chalcopyrite CuGaSe$_2$, (110) surface, 4.0-Å-thick slab; PBE; calculated energy gap: 1.80 eV; vs measured: bulk CuGaSe2 (chalcopyrite, I-42d): band gap = 1.68 eV (300 K)
KBiS2 in R-3m; r²SCAN; calculated energy gap: 1.78 eV; vs measured: band gap = 1.55 eV (powder, diffuse reflectance)
Ga$_2$InN$_{12}$Sc$_8$Y in C2/m; HSEsol; calculated energy gap: 1.43 eV
ordered GaTe$_{0.5}$Se$_{0.5}$ in R3m, sheet, number of layers: 4; HSE06@PBE; calculated energy gap: 1.02 eV; vs measured: GaTe0.5Se0.5 (alloy, monoclinic, C2/m): band gap = 1.8 eV (nanostructure, photoluminescence)
ordered ZnSe$_{0.4}$Te$_{0.6}$ in R3m; PBE; calculated energy gap: 0.51 eV
PtSe$_4$Sn in C2/m, sheet, 1L nanosheet; LDA; calculated energy gap: 0.85 eV
MoSe$_4$Ta in Cm, sheet, number of layers: 5; r²SCAN; calculated energy gap: 0.00 eV
NaLaZn3CdP4 in Pm; LDA; calculated energy gap: 0.39 eV
ordered Rb$_{0.5}$K$_{1.5}$SeBr$_3$Cl$_3$ in R3m; r²SCAN+D3(BJ); calculated energy gap: 2.20 eV
AlAs$_2$Ga$_2$In$_3$P$_4$ in Cm; PBEsol; calculated energy gap: 0.68 eV
O$_3$SiZn in Ibam; PBE0; calculated energy gap: 6.14 eV
β-AlGaO3 in C2/m; LDA; calculated energy gap: 2.88 eV; vs measured: AlGaO3 (alloy, R-3c): band gap = 6.45 eV (film, XPS energy-loss onset)
AlAs$_3$Ga$_2$ in Imm2, (010) surface, 18.3-Å-thick slab; PBE; calculated energy gap: 0.95 eV
hexagonal close-packed Tc; PW91; calculated energy gap: 0.00 eV; vs measured: band gap = 0 eV (hcp, a metal, no gap)
ordered AlP$_{0.6}$As$_{0.4}$ in R3m, (11-20) surface, 7.9-Å-thick slab; LDA; calculated energy gap: 1.23 eV
high-temperature clinoenstatite (MgO$_3$Si), (001) surface, 4.9-Å-thick slab; PBE+D3; calculated energy gap: 3.41 eV; vs measured: bulk MgO3Si (enstatite, Pbca): band gap = 8.8 eV (300 K, normal-incidence specular reflectance)
MgCdIn4O8 in F-43m; WC; calculated energy gap: 1.41 eV
Al$_2$CoRh in P4/mmm, (110) surface, 8.3-Å-thick slab; PBE; calculated energy gap: 0.00 eV
wurtzite BN; HSE06@PBE; calculated energy gap: 6.57 eV; vs measured: BN (hexagonal layered, P63/mmc): band gap = 6.08 eV (two-photon excitation spectroscopy)
lonsdaleite (C) in P6$_3$/mmc, (10-11) surface, 4.8 Å slab, dangling bonds saturated with H; PBE; calculated energy gap: 3.05 eV; vs measured: bulk C (diamond, Fd-3m): band gap = 5.33 eV (indirect)
CdHg$_4$Te$_6$Zn in C2; PBE0@PBE (remark: doubtful: the k-points may have missed a band edge, or a crossing of bands); calculated energy gap: 1.39 eV
Ge$_2$Pb in P-6m2; rSCAN; calculated energy gap: 0.00 eV
BaF$_4$Sn in P4/nmm; HSE06@PBE; calculated energy gap: 4.42 eV
ordered In$_{0.5}$Ga$_{0.5}$Bi in R-3m; PW91; calculated energy gap: 0.00 eV